First-principles data

- RbAgPO4 (Pccm): r2SCAN volume 18.4 Å³/atom
- PNH3Br3 (P-1): r2SCAN+D4 volume 20.3 Å³/atom
- LaPt4B (P6/mmm): PBE volume 17.0 Å³/atom
- CaYAlO4 (P4/nmm): r2SCAN volume 11.3 Å³/atom
- Zr2Te3I (P2/m): r2SCAN+rVV10 volume 31.3 Å³/atom
- LiLuPtIn (F-43m): PBEsol volume 18.1 Å³/atom
- RbNaPtTe2 (Pmmn): r2SCAN+rVV10 volume 30.5 Å³/atom
- Ti2TaCo2Si3 (Cmcm): PBE volume 13.7 Å³/atom
- Tl2HfCl6 (Fm-3m): r2SCAN+rVV10 volume 26.9 Å³/atom
- TiVO4 (I4_1md): PBE volume 10.4 Å³/atom
- Ba2CoSbO6 (R-3m): r2SCAN volume 13.8 Å³/atom
- LiGaSi2N4 (P21): HSE06 volume 9.9 Å³/atom
- Cs2ZnBrCl3 (Pnma): HSEsol volume 33.6 Å³/atom
- MnFe2N (I4/mmm): r2SCAN volume 11.0 Å³/atom
- LaAuO3 (Ama2): HSE06 volume 15.1 Å³/atom; vs observed: LaAuO3 (Pbcm): volume 15.02 Å³/atom (diffraction)
- Th2CTe2 (R-3m): r2SCAN+rVV10 volume 29.1 Å³/atom
- Li2SeBr6 (R-3): r2SCAN+rVV10 volume 25.7 Å³/atom
- KNa3Cl4 (Pm-3m): r2SCAN+rVV10 volume 24.3 Å³/atom
- Li4Mg12ZrAl12 (I-43m): r2SCAN volume 19.0 Å³/atom
- ReZn (R-3m): r2SCAN volume 14.5 Å³/atom
- EuCl2·2H2O (C2/c): r2SCAN+D3 volume 13.0 Å³/atom
- NaAlH4 (I-4): PBE volume 24.2 Å³/atom; vs observed: NaAlH4 (I41/a): volume 11.92 Å³/atom (diffraction)
- Rb2NaOsO6 (Fmm2): r2SCAN volume 15.4 Å³/atom
- Na3BO3 (P63/m): r2SCAN volume 12.0 Å³/atom; vs observed: Na3BO3 (P21/c): volume 12.18 Å³/atom (diffraction)
- NaAgHgO2 (I4mm): r2SCAN+rVV10 volume 15.2 Å³/atom
- CuMnO4 (Cmcm): r2SCAN volume 11.4 Å³/atom
- LaGaAl (P-6m2): PBEsol volume 23.8 Å³/atom
- KTaO3 (Fd-3m): PBE volume 15.2 Å³/atom; vs observed: KTaO3 (Pm-3m): volume 12.69 Å³/atom (298 K, diffraction)
- Cs2CuMnCl6 (I4/mmm): PBE volume 29.3 Å³/atom
- AgAuF4 (I4/mcm): r2SCAN volume 14.7 Å³/atom; vs observed: volume 15.12 Å³/atom (diffraction)
- La4O4Se3 (C2/m): r2SCAN+rVV10 volume 20.8 Å³/atom; vs observed: La4O4Se3 (Amm2): volume 21.02 Å³/atom (298 K, diffraction)
- NaFeP (P4/nmm), no spin: r2SCAN volume 15.8 Å³/atom